formula; space group; case; method; remark; result; experimental value
Ti2HfCN2; Imm2; -1% uniaxial strain along [100]; PET-MAD-S 1.6 (machine-learned potential); -; "total energy per atom referenced to zero strain 1.319 meV/atom; applied uniaxial stress (σ > 0 for tension) -3.928 GPa"; -
LaCuOSe; P4/nmm; -2.4% biaxial strain in the (001) plane; PBEsol; -; "lowest q = 0 optical phonon frequency ν_opt (minus sign if imaginary) 70.69 cm^-1; mean clamped-ion dielectric constant 8.364; direction-averaged n(0) 2.892"; -
PtCdC2; P4/nmm; at 15 GPa; PBE; doubtful; "c 6.975 angstrom; shortest Cd–neighbor distance in the first coordination shell 2.158 angstrom; longest Cd bond length in the first coordination shell 2.158 angstrom"; -
HgBe3S2Te2; P3m1; -; PBEsol; -; DOS near EF (about ±0.2 eV) 0.224 states/eV per atom; -
YSc2N3; P-3m1; -; LDA; doubtful: it includes the strain energy of another functional's geometry; enthalpy of formation -2.20 eV per atom; -
η2-AlCu; -; +2.4% biaxial strain in the (001) plane; PET-OMat-S (machine-learned potential); -; "total energy per atom referenced to zero strain 9.563 meV/atom; average in-plane stress (σxx + σyy)/2 (tensile > 0) 4.389 GPa"; -
La2O3; P6/mmm; started as P-62m; PBE; -; volume 23.1 Å³/atom; La2O3 (Ia-3): volume 18.62 Å³/atom (diffraction)
ordered Ta1.5Nb0.5O5; Pm; -3.6% biaxial strain in the (001) plane, other dimensions held; PBE; -; harmonic mean of the directional hole effective masses 2.002 m0; -
Sr2NCl; R-3m; -1.5% biaxial strain in the (0001) plane; PBE; -; "unit-cell parameter a 3.856 angstrom; c 21.51 angstrom; density 4.041 g/cm3; average nearest-neighbor distance ⟨dNN⟩ 2.744 angstrom; shortest N–neighbor distance in the first coordination shell 2.610 angstrom; longest N bond length in the first coordination shell 2.610 angstrom"; unstrained Sr2NCl (R-3m): a = 3.889, c = 20.898 Å (diffraction)
half-Heusler TaFeSb; F-43m; -0.5% biaxial strain in the (001) plane; PET-OMat-S (machine-learned potential); -; volume 17.5 Å³/atom; -
ZnGeN2; R3m; -; PET-OMat-S (machine-learned potential); -; K0 142 GPa; -
AuPb4; Ccce; -; PBEsol; -; longest Pb bond length in the first coordination shell 2.999 angstrom; -